{"compound": "TaWSe4", "space_group": "C2/m, no. 12", "method": "PBE+D3(BJ)", "remark": "doubtful", "D(E) averaged from about 0.4 eV below to about 0.4 eV above E_F [states/eV per atom]": 0.449}
{"compound": "CaSrSn2O6", "space_group": "P4/mmm, no. 123", "system": "under an applied pressure of 3 GPa", "method": "HSE06@PBE", "calculated lowest direct bandgap [eV]": 4.566}
{"compound": "open-framework Si (Si24)", "space_group": "Cmcm", "system": "at 2 GPa", "method": "GLLB-SC", "harmonic average of the effective mass of holes over crystal directions [mₑ]": 0.316, "measured": "Si (Fd-3m) at ambient pressure: hole mass 0.54 m_e"}
{"compound": "rhombohedral BiFeO3", "space_group": "R3c, no. 161", "system": "+2.25% equibiaxial strain in (0001)", "method": "hybrid DFT (HSE06)", "net magnetization [μB per atom]": 0.00, "measured": "BiFeO3 (perovskite): saturation moment per atom 0.01 μB (in a saturating field, 5 K, weak ferromagnetism of canted antiferromagnet, epitaxial film, SQUID magnetometry)"}
{"compound": "body-centered tetragonal Sn", "space_group": "I4/mmm, no. 139", "method": "rev-vdW-DF2", "average volume per atom [Å³/atom]": 27.7, "measured": "volume 29.51 Å³/atom (diffraction)"}
{"compound": "wurtzite BP", "system": "+2% equibiaxial strain in (0001)", "method": "HSE06@PBE", "calculated lowest direct bandgap [eV]": 3.462, "measured": "BP (F-43m): smallest direct gap 4.25 eV (film, photo- and electroreflectance)"}
{"compound": "Co3PdNi3", "space_group": "R3", "method": "DFT-PBE", "D(E) averaged from about 0.2 eV below to about 0.2 eV above E_F [states/eV per atom]": 1.030, "near-E_F spin polarization [%]": -71.12, "maximum atom-resolved spin moment [μB]": 1.761}
{"compound": "Sr2HfSnO6", "space_group": "I4/m", "system": "-2% biaxial strain in the (001) plane", "method": "DFT-PBEsol", "strain component in the direction normal to (001) [%]": 1.288}
{"compound": "Hg4Sb", "space_group": "R-3m, no. 166", "method": "DFT-PBEsol", "D(E) averaged from about 0.2 eV below to about 0.2 eV above E_F [states/eV per atom]": 0.373}
{"compound": "KCoF3", "space_group": "P4/mmm", "method": "PET-OMat-S (machine-learned potential)", "average volume per atom [Å³/atom]": 14.0, "measured": "KCoF3 (Pm-3m): volume 13.49 Å³/atom (diffraction)"}
{"compound": "TiRuO3", "space_group": "R3c", "method": "SevenNet-l3i5 (machine-learned potential)", "average volume per atom [Å³/atom]": 10.4}
{"compound": "YAlO3", "space_group": "R-3c", "system": "+1.5% biaxial strain in the (0001) plane, other dimensions held", "method": "DFT-PBEsol", "calculated band gap [eV]": 4.88}
{"compound": "MoSi2-type OsAl2", "system": "-1.6% equibiaxial strain in (001)", "method": "DFT (r2SCAN)", "lowest optical-branch frequency at the BZ center (negative for an imaginary mode) [cm⁻¹]": 264.3}
{"compound": "Sr2TiMnO6", "space_group": "P4/mmm, no. 123", "method": "DFT-PBEsol", "remark": "not the ground state", "calculated band gap [eV]": 0.00}
{"compound": "ordered ZnS0.5Te0.5", "space_group": "P3m1, no. 156", "method": "DFT-PBE", "average volume per atom [Å³/atom]": 24.6}
{"compound": "TiVO4", "space_group": "Cmmm", "system": "-0.8% biaxial strain in the (100) plane", "method": "DFT-PBEsol", "D(E) averaged from about 0.2 eV below to about 0.2 eV above E_F [states/eV per atom]": 0.448, "near-E_F spin polarization [%]": 96.10, "maximum atom-resolved spin moment [μB]": 0.727, "total energy per atom referenced to zero strain [meV atom⁻¹]": 2.539, "avg. in-plane stress (+ = tension) [GPa]": -5.032}